optB88-vdW run on Ca3MgNb2N6 (P1, #1) finished: mean atomic volume = 15.0 Å^3/atom
HSE06 run on V2CuGa (P2_1/m, #11) finished: mean atomic volume = 13.2 Å^3/atom
PET-OMat-S (machine-learned potential) run on Ge5Si4C (R3m, #160) finished: mean atomic volume = 19.9 Å^3/atom
PBEsol run on V4Co3Os (Im-3m, #229) finished: mean atomic volume = 12.2 Å^3/atom
PBEsol run on PtNi3Al4 (I4/mmm, #139) finished: mean atomic volume = 12.4 Å^3/atom
r2SCAN+rVV10 run on LiMgCl2Br (P2_1/m, #11) finished: mean atomic volume = 21.8 Å^3/atom
r²SCAN run on Nb6AlSi2C3 (Cmcm, #63) finished: mean atomic volume = 14.1 Å^3/atom
MACE-MPA-0 (machine-learned potential) run on LaPd5Ag2 (I4/mmm, #139) finished: mean atomic volume = 18.0 Å^3/atom
HISS run on Nb (Fd-3m, #227) finished: mean atomic volume = 18.5 Å^3/atom; vs experiment: Nb (Im-3m): volume 18.56 Å³/atom (diffraction)
optPBE-vdW run on AgAlTe2 (P-4m2, #115) finished: mean atomic volume = 31.8 Å^3/atom; vs experiment: AgAlTe2 (I-42d): volume 29.31 Å³/atom (diffraction)
PBEsol run on MgSc5CuNi5 (Cm, #8) finished: mean atomic volume = 15.2 Å^3/atom
r²SCAN run on PtSbAs (P213) finished: mean atomic volume = 20.4 Å^3/atom
PET-OMat-S (machine-learned potential) run on Hf2TiN2 (C2/m, #12) finished: mean atomic volume = 13.1 Å^3/atom
r²SCAN run on Mg4Sc5Rh (P4/mmm, #123) finished: mean atomic volume = 22.1 Å^3/atom
PBEsol run on Sr2GaNbO6 (I4/m, #87) finished: mean atomic volume = 12.2 Å^3/atom
PBEsol run on ordered Ga0.6Al0.4As (I-4m2, #119) finished: mean atomic volume = 22.8 Å^3/atom
rev-vdW-DF2 run on TaNbCSe2 (P3m1, #156) finished: mean atomic volume = 17.2 Å^3/atom
LDA run on Ti2GeO6 (C222) finished: mean atomic volume = 18.5 Å^3/atom
PBEsol run on La4Cs4SeS3Te4 (R3m, #160) finished: mean atomic volume = 36.7 Å^3/atom
PET-OMat-S (machine-learned potential) run on Sr4MgIn3 (R-3m) finished: mean atomic volume = 34.4 Å^3/atom
EAM (force field) run on TiTaWAl (F-43m, #216) finished: mean atomic volume = 17.7 Å^3/atom
PBEsol run on Cd4Au4InSn3 (P-43m) finished: mean atomic volume = 23.0 Å^3/atom
MACE-MPA-0 (machine-learned potential) run on Al5GaP4As2 (Cm, #8) finished: mean atomic volume = 21.5 Å^3/atom
PET-OMAD-S (machine-learned potential) run on Sr3Pd3Ga2Sn (Amm2, #38) finished: mean atomic volume = 22.2 Å^3/atom
PBEsol run on MgIn4GaO8 (R3m, #160) finished: mean atomic volume = 12.9 Å^3/atom
r²SCAN run on Sr4Sb2O (I4mm, #107) finished: mean atomic volume = 30.8 Å^3/atom
r²SCAN run on In2GaAlN2P2 (P1, #1) finished: mean atomic volume = 17.5 Å^3/atom
PET-OMAD-S (machine-learned potential) run on Zr2AlSi2 (Immm, #71) finished: mean atomic volume = 16.9 Å^3/atom
r²SCAN run on TiMo2Al (F-43m, #216) finished: mean atomic volume = 15.5 Å^3/atom
PBEsol run on Co2Ni3Cu2 (I4mm, #107) finished: mean atomic volume = 10.6 Å^3/atom
HSE06 run on Cu4Zn2Si2TeSe7 (P1, #1) finished: mean atomic volume = 22.2 Å^3/atom
PBEsol run on ScMo5 (C2/m, #12) finished: mean atomic volume = 15.9 Å^3/atom